Crystal  Symmetry  Case  Method  Remark  Maximum zone-center phonon frequency (no LO-TO splitting) [cm⁻¹]  experiment
AgPdIn2Bi2  F222  -  HSE06  without LO-TO splitting  146  -
SiC  Cm  at 3 GPa  PBEsol  without LO-TO splitting  1086  SiC (3-layer polytype, F-43m) at ambient pressure: highest zone-centre phonon = 795 cm⁻¹ (Raman)
HfRe<sub>3</sub>S<sub>6</sub>Te<sub>2</sub>  P3m1  -  rVV10  without LO-TO splitting  370  -
Na<sub>3</sub>HF<sub>2</sub>  Immm  -0.8% axial strain in the [001] direction  r2SCAN  without LO-TO splitting  836  -
MgSiO<sub>3</sub> post-perovskite  Cmcm  under uniaxial strain of +2% in the [010] direction, other dimensions fixed  PBEsol  without LO-TO splitting  793  unstrained MgSiO3 (R-3): highest zone-centre phonon = 802 cm⁻¹ (powder, 293 K, Raman spectroscopy)
Ti<sub>4</sub>GaC<sub>2</sub>P  P-6m2  -  PBEsol  without LO-TO splitting  628  -
cubic double perovskite Pb<sub>2</sub>ScNbO<sub>6</sub>  -  -  r2SCAN  without LO-TO splitting  838  -
Al<sub>2</sub>S<sub>2</sub>ClBr  Cm  ε<sub>biax</sub> = -1.2% in the (010) plane  r²SCAN+D3(BJ)  without LO-TO splitting  563  -
KLuO<sub>2</sub>  P6<sub>3</sub>/mmc  -  r²SCAN+D3(BJ)-ATM  without LO-TO splitting  516  -
Zr<sub>2</sub>N<sub>2</sub>Te  P6<sub>3</sub>/mmc  -  PBEsol  without LO-TO splitting  574  -
BaSr<sub>2</sub>MgTe<sub>4</sub>  P2/m  -  MACE-MPA-0 (machine-learned potential)  without LO-TO splitting  163  -
CsAg<sub>2</sub>RhF<sub>6</sub>  R-3  +1.6% axial strain in the [11-20] direction  r2SCAN  without LO-TO splitting  515  -